Computed values

- Fe4CoPt3 (space group I4/mmm), +2.4% biaxial strain in the (001) plane, other dimensions held: DFT-LDA mean density of states in a window of roughly ±0.2 eV centred on E_F 0.939 states/eV per atom, spin polarization near the Fermi level -58.74 %, largest local spin magnetic moment μ_spin 2.840 Bohr magnetons
- TaCo2Al (space group P4/mmm): DFT (PBEsol) mean density of states in a window of roughly ±0.2 eV centred on E_F 0.750 states/eV per atom, avg. Fermi velocity v_F 3.606 10⁵ m/s
- Zn4VN4 (space group P-43m), at 10 GPa: DFT (PBEsol) mean density of states in a window of roughly ±0.2 eV centred on E_F 0.342 states/eV per atom, spin polarization near the Fermi level 74.97 %, largest local spin magnetic moment μ_spin 0.858 Bohr magnetons
- Cs2MnPtI6 (space group P-3m1): DFT (PBEsol) mean density of states in a window of roughly ±0.2 eV centred on E_F 0.419 states/eV per atom, spin polarization near the Fermi level -8.54 %, largest local spin magnetic moment μ_spin 4.516 Bohr magnetons
- Ti6GaBSb (space group P-6), at 16 GPa: DFT (PBE) mean density of states in a window of roughly ±0.2 eV centred on E_F 0.616 states/eV per atom
- HfZrN2 (space group Pmmn), +2% biaxial strain in the (001) plane, other dimensions held: DFT (PBEsol) mean density of states in a window of roughly ±0.2 eV centred on E_F 0.281 states/eV per atom, strain energy E_s 18.35 meV per atom, avg. in-plane stress (+ = tension) 12.16 GPa
- MgCuPCl (space group Pmm2), at 3 GPa: r2SCAN meta-GGA mean density of states in a window of roughly ±0.2 eV centred on E_F 0.215 states/eV per atom, avg. Fermi velocity v_F 5.043 10⁵ m/s
- GeZnS2 (space group P4mm), at 6 GPa: r²SCAN+rVV10 mean density of states in a window of roughly ±0.2 eV centred on E_F 0.215 states/eV per atom, avg. Fermi velocity v_F 4.547 10⁵ m/s
- δ-TaN (space group Fm-3m): DFT-LDA (remark: doubtful) mean density of states in a window of roughly ±0.2 eV centred on E_F 0.363 states/eV per atom
- Ru2FeBi (space group Fm-3m), on the lattice of Ru2FeSn: DFT (PBE) (remark: doubtful) mean density of states in a window of roughly ±0.2 eV centred on E_F 0.815 states/eV per atom, avg. Fermi velocity v_F 2.281 10⁵ m/s, spin polarization near the Fermi level -56.03 %
- MgAg2Cd (space group Fm-3m): r2SCAN meta-GGA mean density of states in a window of roughly ±0.2 eV centred on E_F 0.253 states/eV per atom, avg. Fermi velocity v_F 14.29 10⁵ m/s, Voigt–Reuss–Hill shear modulus 24.83 GPa, aggregate Young's modulus Y (VRH) 67.62 GPa, single-crystal elastic constant C11 90.00 GPa, single-crystal elastic constant C12 76.92 GPa
- Co2GaAl (space group P4/mmm), +1.6% biaxial strain in the (100) plane: DFT (PBEsol) mean density of states in a window of roughly ±0.2 eV centred on E_F 0.540 states/eV per atom, avg. Fermi velocity v_F 2.583 10⁵ m/s, strain energy E_s 4.998 meV per atom, avg. in-plane stress (+ = tension) 4.257 GPa
- LiPt (space group Pm-3m): r2SCAN meta-GGA mean density of states in a window of roughly ±0.2 eV centred on E_F 0.334 states/eV per atom
- Ti4AlSi3 (space group Pm), -0.8% biaxial strain in the (010) plane: r2SCAN meta-GGA mean density of states in a window of roughly ±0.2 eV centred on E_F 0.504 states/eV per atom, strain energy E_s 1.796 meV per atom, avg. in-plane stress (+ = tension) -2.115 GPa
- RbNbF3 (space group Pm-3m), at 12 GPa: DFT-LDA mean density of states in a window of roughly ±0.2 eV centred on E_F 0.993 states/eV per atom
- PtNiAl3 (space group P3m1), at 4 GPa: WC mean density of states in a window of roughly ±0.2 eV centred on E_F 0.206 states/eV per atom
- FeO (space group F-43m), on the lattice of FeN: DFT (PBEsol) mean density of states in a window of roughly ±0.2 eV centred on E_F 0.976 states/eV per atom, avg. Fermi velocity v_F 2.794 10⁵ m/s, largest local spin magnetic moment μ_spin 0.000 Bohr magnetons; vs measured: FeO (Fm-3m): ordered moment = 4.03 μB (for Fe, for the composition Fe₀.₉₉O, at 8 K, by neutron diffraction, on a powder)
- A15 Nb3Os, +1% uniaxial strain along [001]: DFT (PBE) mean density of states in a window of roughly ±0.2 eV centred on E_F 0.676 states/eV per atom, strain energy E_s 1.768 meV per atom, uniaxial normal stress (compression negative) 3.610 GPa
- ZrTiSi2 (space group P21/m), +1% biaxial strain in the (100) plane, other dimensions held: DFT (PBE) mean density of states in a window of roughly ±0.2 eV centred on E_F 0.310 states/eV per atom, strain energy E_s 3.213 meV per atom, avg. in-plane stress (+ = tension) 3.234 GPa
- NbWS3Te (space group P3m1), -1.6% biaxial strain in the (0001) plane: DFT-LDA mean density of states in a window of roughly ±0.2 eV centred on E_F 0.463 states/eV per atom
- ZnSiP2 (space group P3m1): r2SCAN meta-GGA mean density of states in a window of roughly ±0.2 eV centred on E_F 0.172 states/eV per atom, avg. Fermi velocity v_F 3.445 10⁵ m/s
- Ru2Ir (space group C2/c): optB88-vdW mean density of states in a window of roughly ±0.2 eV centred on E_F 0.853 states/eV per atom
- VNbC2 (space group P-6m2), at 15 GPa: DFT (PBE) mean density of states in a window of roughly ±0.2 eV centred on E_F 0.759 states/eV per atom, avg. Fermi velocity v_F 3.001 10⁵ m/s, spin polarization near the Fermi level 2.08 %, largest local spin magnetic moment μ_spin 0.444 Bohr magnetons
- Bi (space group Im-3m): DFT (PBE) mean density of states in a window of roughly ±0.2 eV centred on E_F 0.644 states/eV per atom